{"formula": "ordered Mg0.75Cd0.25S", "sg": "P-43m", "case": "Na substituting for Mg (Na_Mg)", "xc": "the study of a defect (r2SCAN, along one configuration coordinate)", "full width at half maximum of the defect emission at 300 K [eV]": 0.44, "Huang-Rhys factor of the defect": 20.1}
{"formula": "B2 ScRu", "sg": "Pm-3m", "xc": "r²SCAN", "formation enthalpy [eV atom⁻¹]": -0.6, "experimental value": "formation enthalpy -89 kJ/mol (powder, direct synthesis calorimetry)"}
{"formula": "Hg2MnBr6", "sg": "P-31m", "xc": "HSE06", "computed E_gap [eV]": 2.7}
{"formula": "Y2IrGe2", "sg": "C2/m", "xc": "r²SCAN", "density ρ [g/cm^3]": 8.26, "energy relative to competing phases [meV/atom]": -9, "cohesive energy [eV atom⁻¹]": 5.64, "density of states at the Fermi level [per eV per atom]": 0.39}
{"formula": "mitrofanovite Pt3Te4", "xc": "r2SCAN+D4", "volume [Å3/atom]": 24, "experimental value": "volume 23.21 Å³/atom (diffraction)"}
{"formula": "CoGe53", "sg": "F-43m", "xc": "r²SCAN", "modulus of rigidity [GPa]": 50, "modulus of elasticity [GPa]": 122}
{"formula": "stannite copper magnesium tin selenide", "xc": "r²SCAN", "magnetic moment [Bohr magnetons per atom]": 0.0}
{"formula": "Ti5NbC3", "sg": "C2/m", "case": "(10-1) surface plane", "xc": "r²SCAN", "work function φ [eV]": 3.5}
{"formula": "MgZnTeSe", "sg": "R3m", "case": "(11-20) surface", "xc": "r²SCAN", "remark": "on (11−20), next to Te and Zn", "activation barrier Ea for H2(ads) dissociation calculated with the r2SCAN functional [eV]": 1.39, "energy barrier for dissociating gaseous H2 on the surface (r²SCAN) [eV]": 1.277, "energy of dissociatively adsorbed H2 with adjacent fragments, using the r²SCAN functional [eV]": 1.17, "r²SCAN transition state energy for dissociative chemisorption of H2 [eV]": 1.28}
{"formula": "La3Ni2O7", "sg": "Cmcm", "xc": "r²SCAN", "largest local moment [Bohr magnetons]": 1.38, "spontaneous magnetization [T]": 0.00, "energetic preference for ferromagnetism over the lowest-lying alternative ordering [meV per magnetic atom]": -35, "experimental value": "ordered moment 0.66 μB (powder, for Ni, 4 K, muon spin rotation)"}
{"formula": "BaGaAlSe4", "sg": "P4/nbm", "xc": "r2SCAN+rVV10, without spin-orbit coupling, at 300 K", "DOS effective mass of electrons mde [m_0]": 0.35, "hole density-of-states effective mass [m_0]": 2.93}
{"formula": "CrB-type YGe", "sg": "Cmcm", "case": "dilute Zn solute", "xc": "r²SCAN", "enthalpy of solution of Zn [eV]": 0.10, "Zn dissolution enthalpy under solute-saturated conditions [eV]": 0.47, "Zn solute misfit volume ΔV [Å^3]": 2.3}
{"formula": "Ba4In6O13", "sg": "Iba2", "xc": "the study of doping limits (r2SCAN, against HSE06's band edges)", "p-type pinning level E_pin − E_VBM [eV]": 0.13}
{"formula": "Ca4Ti4O11", "sg": "Pm", "xc": "r²SCAN", "K0 [GPa]": 162}
{"formula": "chalcopyrite MgSnSb2", "case": "(211) surface plane", "xc": "r2SCAN+rVV10", "surface formation energy [J/m^2]": 0.6}
{"formula": "Rb4MgBr6", "sg": "R-3c", "xc": "r2SCAN+rVV10", "density ρ [g/cm^3]": 3.66, "energy relative to competing phases [meV/atom]": -9, "cohesive energy [eV atom⁻¹]": 3.21}